First-principles data

ZnMgO2 (Cm) by LDA -> V/N 11.5 Å³ per atom
rock-salt PbTe by PET-OMat-S (machine-learned potential) -> ΔE_f -0.41 eV per atom [lab value: formation enthalpy -70.6 kJ/mol, or -0.366 eV per atom (at 298 K)]
YTaC2 (R-3m), (10-10) surface, 3.8 Å film by LDA -> calculated band gap E_g 0.00 eV
Ca2SeTe (R3m), (11-20) face, 9.5 Å thick by r²SCAN -> ionization energy 5.39 eV